Calculated properties

formula  symmetry  system  theory  result  measured
zinc-blende GaAs  F-43m  -  PET-MAD-S 1.6 (machine-learned potential)  average κ_L at 300 K 37.66 W/m·K; Tr(κ_L)/3 at 300 K with zero isotopic mass variance 38.53 W/m·K  thermal conductivity = 48 W/(m K)
zinc-blende BP  F-43m  -1% uniaxial strain along [110]  PET-MAD-S 1.6 (machine-learned potential)  average κ_L at 300 K 482.2 W/m·K; Tr(κ_L)/3 at 300 K with zero isotopic mass variance 532.5 W/m·K  unstrained BP (F-43m): thermal conductivity = 490 W/(m K)
c-BN  -  -  PBEsol  average κ_L at 300 K 901.6 W/m·K; Tr(κ_L)/3 at 300 K with zero isotopic mass variance 1919 W/m·K  thermal conductivity = 7.4 W/(cm K) (zincblende)
cubic perovskite RbMgF₃  -  -  PET-MAD-S 1.6+D3(BJ) (machine-learned potential)  average κ_L at 300 K 6.293 W/m·K; Tr(κ_L)/3 at 300 K with zero isotopic mass variance 6.360 W/m·K  -
rutile SnO₂  P4₂/mnm  biaxial ε_∥ = +4.5%, (001) plane  PET-OMat-S (machine-learned potential)  average κ_L at 300 K 22.04 W/m·K; lattice thermal conductivity perpendicular to the c axis at 300 K 13.34 W/m·K; lattice thermal conductivity in the c direction at 300 K 39.44 W/m·K; Tr(κ_L)/3 at 300 K with zero isotopic mass variance 22.94 W/m·K  unstrained SnO2 (P42/mnm): thermal conductivity = 0.29 W/(cm K), or 29 W/(m K), thermal conductivity = 98 W/(m K) (along c, 300 K); unstrained SnO2 (rutile, P42/mnm): thermal conductivity = 55 W/(m K) (in the basal plane)
antifluorite Li₂O  -  -  PET-OMAD-S (machine-learned potential)  average κ_L at 300 K 17.88 W/m·K; Tr(κ_L)/3 at 300 K with zero isotopic mass variance 18.39 W/m·K  -
MgZn3O4  Pm-3m  -  PBEsol  average κ_L at 300 K 11.94 W/m·K; Tr(κ_L)/3 at 300 K with zero isotopic mass variance 12.10 W/m·K  -
antifluorite Li₂Se  Fm-3m  uniaxially strained by -2% along [111]  PET-MAD-S 1.6 (machine-learned potential)  average κ_L at 300 K 12.28 W/m·K; lattice thermal conductivity perpendicular to the c axis at 300 K 12.12 W/m·K; lattice thermal conductivity in the c direction at 300 K 12.61 W/m·K; Tr(κ_L)/3 at 300 K with zero isotopic mass variance 13.48 W/m·K  -
half-Heusler TiNiSi  -  under 5 GPa pressure  PET-OMat-S (machine-learned potential)  average κ_L at 300 K 36.18 W/m·K; Tr(κ_L)/3 at 300 K with zero isotopic mass variance 41.20 W/m·K  -
tetragonal Sr₂ZnN₂  I4/mmm  under 10 GPa pressure  PET-OMat-S (machine-learned potential)  average κ_L at 300 K 10.24 W/m·K; lattice thermal conductivity perpendicular to the c axis at 300 K 9.371 W/m·K; lattice thermal conductivity in the c direction at 300 K 11.98 W/m·K; Tr(κ_L)/3 at 300 K with zero isotopic mass variance 10.61 W/m·K  -
zinc-blende CdTe  F-43m  -  PET-MAD-S 1.6+D3(BJ) (machine-learned potential)  average κ_L at 300 K 5.427 W/m·K; Tr(κ_L)/3 at 300 K with zero isotopic mass variance 5.551 W/m·K  thermal conductivity = 6.2 W/(m K)
hexagonal KZnAs  P6₃/mmc  uniaxially strained by +1.5% along [0001]  PET-OMat-S (machine-learned potential)  average κ_L at 300 K 3.076 W/m·K; lattice thermal conductivity perpendicular to the c axis at 300 K 4.025 W/m·K; lattice thermal conductivity in the c direction at 300 K 1.178 W/m·K; Tr(κ_L)/3 at 300 K with zero isotopic mass variance 3.121 W/m·K  -